DFT results

Calculations on orthorhombic BaTaNO2 [Imma] with GGA-PBEsol yield a hole mass (harmonic mean over directions) of 0.249 m_e.

Calculations on monoclinic benzene (C6H6) with HSE06+D3 yield a computed smallest direct gap of 5.465 eV.

With r2SCAN+rVV10, we obtain for cubic FeIrMnGa [F-43m] a magnetic moment of 1.7 μB per atom.

With MS-B86bl, we obtain for tetragonal Ca5Au4In [P4/mmm] (remark: doubtful: it includes the strain energy of another functional's geometry) a formation energy of -0.7 eV per atom.

Calculations on tetragonal FeIr8 [I4/mmm] with GGA-PBEsol yield a volume of 14 Å³ per atom.

As measured, unstrained Cu2CdSnS4 (I-42m) has a band gap of 1.38 eV. Calculations on stannite Cu2CdSnS4 (+0.5% uniaxial strain along [110]) with SCAN0 yield a computed smallest direct gap of 2.005 eV.

With GGA-PBEsol, we obtain for TaNi7 [C2/m] (spins alternating (010) planes) a magnetic moment of 0.0 μB per atom.

Calculations on monoclinic W2Ta2C3 [C2/m] with GGA-PBEsol (remark: without LO-TO splitting) yield a highest zone-center phonon of 733 cm⁻¹.

Calculations on orthorhombic Ca3Y [Cmmm] with GAM yield a computed band gap of 0.0 eV.

With WC, we obtain for tetragonal Tl2MnSiTe4 [I-42m] a largest spin moment on one atom of 4.095 μB.

In experiments on Ni4B3 (Pnma), the volume is 8.36 Å³/atom (diffraction). With r²SCAN, we obtain for o-Ni4B3 a volume of 8 Å³ per atom.

With MACE-MPA-0 (machine-learned potential), we obtain for Al6SbAs5 [R3] a bulk modulus of 76 GPa.

Calculations on BaSBr [C2/m] with HSE yield an electron effective mass of 0.64 electron masses.

Calculations on Co4N [Pm-3m] with r²SCAN yield a volume of 10 Å³ per atom.

Calculations on orthorhombic Mg3ZnSTeSe2 [Amm2] (on the lattice of Cd3ZnSTeSe2) with GGA-PBEsol yield a computed smallest direct gap of 0.702 eV.

Calculations on CoPt7 [I4/mmm] with GGA-PBEsol (remark: doubtful) yield a magnetocrystalline anisotropy (positive for an easy axis) of -0.021 meV/atom.

Calculations on Sr3Zn2Sn2 [Immm] with BEEF-vdW yield a density of states within about 0.2 eV of the Fermi level of 0.494 states/eV per atom.

With r2SCAN+rVV10, we obtain for TiVPtS6 [Cm] (-3% biaxial strain in the (010) plane) a largest spin moment on one atom of 1.172 μB.

Calculations on rhombohedral GeZrO3 [R3m] with GGA-PBEsol yield a shear modulus (Hill average) of 40.66 GPa, a Young's modulus (Hill average) of 109.2 GPa, an elastic constant C11 of 234.1 GPa, an elastic constant C12 of 141.1 GPa and an elastic constant C13 of 78.19 GPa.

With optB88-vdW, we obtain for CsNaBr2 [P4/nmm] (-0.75% biaxial strain in the (001) plane) a computed smallest direct gap of 4.017 eV.

With vdW-DF-cx, we obtain for rhombohedral Y2CoMoO6 [R-3] (remark: not the ground state) a largest spin moment on one atom of 1.723 μB.

With r²SCAN, we obtain for hexagonal Cd2WNbN4 [P-6m2] (at 10 GPa) a reflectance at 589 nm of 32.53 %, a refractive index at 589 nm of 3.457, a refractive index at 193 nm of 2.949 and an extinction coefficient at 193 nm of 2.255.

Calculations on monoclinic HfZr5C3N3 [Cm] (-3.6% biaxial strain in the (001) plane) with GGA-PBEsol yield a volume of 12 Å³ per atom.

With GGA-PBEsol, we obtain for NiMn2NbO6 [P1] a formation energy of -1.7 eV per atom.

With r2SCANh, we obtain for cubic Ag2HfWO6 [Fm-3m] a computed smallest direct gap of 2.906 eV.

Experimentally, RuSi (phase not stated) has a formation enthalpy of -67 kJ/mol (298 K). With HSE, we obtain for tetragonal RuSi [P4/nmm] (remark: doubtful: it includes the strain energy of another functional's geometry) a formation energy of -0.6 eV per atom.

Calculations on orthorhombic TaRh2 [Cmcm] with PET-OMat-S (machine-learned potential) yield a volume of 15 Å³ per atom.

Calculations on monoclinic C5FeO5 [C2/c] (+2.4% biaxial strain in the (100) plane, other dimensions held) with r2SCAN+rVV10 yield an energy relative to the unstrained cell of 1.248 meV/atom and a mean in-plane stress, positive in tension of 0.487 GPa.

Calculations on triclinic C16H11N3 [P-1] (at 1 GPa) with PBE0 yield a computed band gap of 3.2 eV.

Measurements on Ge (Fd-3m) find a shear modulus of 54.8 GPa and a Young's modulus of 138 GPa. Calculations on tetragonal Ge [P43212] with GGA-PBEsol yield a shear modulus (Hill average) of 47.24 GPa, a Young's modulus (Hill average) of 112.3 GPa, an elastic constant C11 of 157.2 GPa, an elastic constant C12 of 20.07 GPa and an elastic constant C13 of 29.33 GPa.

With GGA-PBEsol, we obtain for tetragonal CaSrV2O6 [I-42m] (at 4 GPa) a volume of 11 Å³ per atom.

With rSCAN, we obtain for Cs2NaScCl6 double perovskite [Fm-3m] (+1% biaxial strain in the (001) plane) a computed smallest direct gap of 4.376 eV.